Simulation summary

Al2 Sr1 (Imma, orthorhombic) was studied in HSE06, where its computed band-gap energy equals 0.00 eV.

Within PBEsol, As1 Ga1 O1 Zn1 (Pca2₁, orthorhombic) is found to have a Debye temperature derived from elastic moduli of 339.8 K.

In3 La2 Sc1 Te6 (Cm, monoclinic) was studied in PBEsol, where its volume equals 33.6 Å^3/atom.

Within PBEsol, Al3 Pt1 Rh2 (P4/mmm, tetragonal) is found to have a volume of 13.5 Å^3/atom.

CdMg2S2Se (R3m) (at 8 GPa) was studied in HISS, where its computed band-gap energy equals 3.31 eV.

Al1 Cd1 Ga1 S2 Se1 Te1 (P1, triclinic) was studied in PET-OMat-S+D3(BJ) (machine-learned potential), where its volume equals 25.4 Å^3/atom.

chalcopyrite CuGaSe₂ (I4̄2d, tetragonal) (at 0.5 GPa) was studied in LDA, where its volume equals 20.6 Å^3/atom. Measurements on CuGaSe2 (I-42d) at ambient pressure find a volume of 21.76 Å³/atom (293 K, diffraction).

Within PBEsol, α′-CoFe (-3% biaxial strain in the (111) plane, other dimensions held) is found to have a magnetic moment of 2.20 μ_B/atom. As measured, unstrained CoFe (Pm-3m) has a saturation moment per atom of 2.5 μB (0 K).

Within r2SCAN, B1 Mg3 N3 (P6₃/mmc, hexagonal) (-0.75% biaxial strain in the (0001) plane) is found to have a volume of 12.2 Å^3/atom. Measurements on unstrained B1 Mg3 N3 (P63/mmc) find a volume of 12.46 Å³/atom (diffraction).

Within PBEsol, Al3 As1 In1 N3 (R3m, rhombohedral) is found to have a volume of 14.2 Å^3/atom.

Within vdW-DF-cx, SrCuZnGa2 (I-4m2) is found to have a volume of 19.2 Å^3/atom.

Ru1 V4 W1 (Cmmm, orthorhombic) was studied in AM05, where its electronic DOS in a window of about ±0.2 eV centered on the Fermi energy equals 0.505 states/eV per atom.